{"formula": "Zr4RuN4", "sg": "I4/m", "xc": "DFT (PBEsol)", "calculated electronic band gap [eV]": 0.0}
{"formula": "CuAgBiO3", "sg": "Pc", "xc": "PBEsol+U+D3(BJ)", "remark": "doubtful: the gap is so narrow that the bands may be crossed or inverted", "calculated electronic band gap [eV]": 0.1}
{"formula": "Mg2InSbO6", "sg": "R3", "case": "+2% uniaxial strain along [0001], other dimensions held", "xc": "hybrid DFT (HSE06)", "calculated electronic band gap [eV]": 3.9}
{"formula": "In2SeS", "sg": "P2/m", "xc": "hybrid DFT (HSE06)", "calculated electronic band gap [eV]": 1.2}
{"formula": "Sc6MgZnO2", "sg": "Fm-3m", "case": "-0.8% biaxial strain in the (110) plane", "xc": "HSEsol", "calculated electronic band gap [eV]": 0.0}
{"formula": "V2P", "sg": "Pnma", "xc": "hybrid DFT (HSE06)", "calculated electronic band gap [eV]": 0.0}
{"formula": "InSbS2", "sg": "R3m", "case": "-0.75% biaxial strain in the (0001) plane", "xc": "hybrid DFT (HSE06)", "calculated electronic band gap [eV]": 0.6}
{"formula": "Zr4AsSe5", "sg": "C2/m", "xc": "HSE12", "calculated electronic band gap [eV]": 0.0}
{"formula": "Cs4RbCuO2Se", "sg": "P4/mmm", "xc": "optB88-vdW", "calculated electronic band gap [eV]": 0.6}
{"formula": "Fe2GaSi", "sg": "P4/mmm", "xc": "PBEsol+SOC", "calculated electronic band gap [eV]": 0.0}
{"formula": "NaLaSn2O6", "sg": "P4/mmm", "xc": "DFT (r2SCAN)", "calculated electronic band gap [eV]": 2.5}
{"formula": "B4 magnesium selenide", "case": "uniaxially strained by -2.25% along [1-100]", "experiment": "unstrained MgSe (zinc blende, F-43m): band gap = 4.05 eV (300 K)", "xc": "HSE06@PBE", "calculated electronic band gap [eV]": 3.6}
{"formula": "MoW2Se3Te3", "sg": "P3m1", "xc": "SCAN+rVV10", "calculated electronic band gap [eV]": 0.0}
{"formula": "TaNb2Al12", "sg": "Cm", "xc": "DFT (PBEsol)", "calculated electronic band gap [eV]": 0.0}
{"formula": "magnesium germanium diphosphide", "sg": "I-42d", "case": "under 6 GPa", "experiment": "MgGeP2 (sphalerite, F-43m) at ambient pressure: band gap = 2.0 eV", "xc": "MS2", "calculated electronic band gap [eV]": 1.6}
{"formula": "Xe", "sg": "Im-3m", "case": "at 0.5 GPa", "experiment": "Xe (solid, Fm-3m) at ambient pressure: band gap = 9.28 eV (exciton absorption spectrum)", "xc": "QSGW", "calculated electronic band gap [eV]": 10.1}
{"formula": "PbCdTe2", "sg": "Amm2", "xc": "vdW-DF2", "calculated electronic band gap [eV]": 0.0}
{"formula": "SrTiNiAs2", "sg": "I-4m2", "xc": "BEEF-vdW", "calculated electronic band gap [eV]": 0.0}
{"formula": "TiNb3Pd12", "sg": "P-3m1", "xc": "HSE03", "calculated electronic band gap [eV]": 0.0}
{"formula": "PbBF5", "sg": "Pmn2_1", "xc": "hybrid DFT (HSE06)", "calculated electronic band gap [eV]": 6.8}
{"formula": "Sc3RuCo2Ga3", "sg": "P-62m", "xc": "DFT (r2SCAN)", "calculated electronic band gap [eV]": 0.0}
{"formula": "CdPb4SSe4", "sg": "I4/m", "case": "lattice parameters set to MgPb4SSe4 values", "xc": "hybrid DFT (HSE06)", "calculated electronic band gap [eV]": 1.3}
{"formula": "C5H6N4O", "sg": "P2_1", "xc": "HSE06+D3", "calculated electronic band gap [eV]": 3.4}
{"formula": "paraelectric LiNbO3", "sg": "R-3c", "experiment": "LiNbO3 (R3c): band gap = 3.88 eV (UV absorption edge)", "xc": "vdW-DF", "calculated electronic band gap [eV]": 2.6}
{"formula": "chalcopyrite cadmium silicon diarsenide", "experiment": "band gap = 1.6 eV", "xc": "hybrid DFT (HSE06)", "calculated electronic band gap [eV]": 1.4}
{"formula": "Ca2MnSe3", "sg": "Cmcm", "case": "spin-paired calculation", "xc": "HSE12s", "calculated electronic band gap [eV]": 0.0}
{"formula": "C12H8AuN5O3", "sg": "C2", "xc": "r2SCAN+D3(BJ)", "calculated electronic band gap [eV]": 1.6}
{"formula": "LaAu2Li2", "sg": "I4/mmm", "case": "(001) biaxial strain, ε = +0.8%", "xc": "HISS+SOC", "calculated electronic band gap [eV]": 0.0}
{"formula": "Pd3Ni3Ag2AuSn6", "sg": "R3", "case": "(10-10) biaxial strain, ε = +1%", "xc": "r2SCAN+SOC", "calculated electronic band gap [eV]": 0.0}
{"formula": "Sn4SO7", "sg": "R3", "xc": "r2SCANh", "calculated electronic band gap [eV]": 1.5}
{"formula": "Ca3HfSnO7", "sg": "I4mm", "xc": "GW (G₀W₀@HSE06)", "calculated electronic band gap [eV]": 5.3}
{"formula": "Nb5Te2", "sg": "I4/mmm", "case": "+1% biaxial strain in the (001) plane", "xc": "r2SCAN+D3(BJ)", "calculated electronic band gap [eV]": 0.0}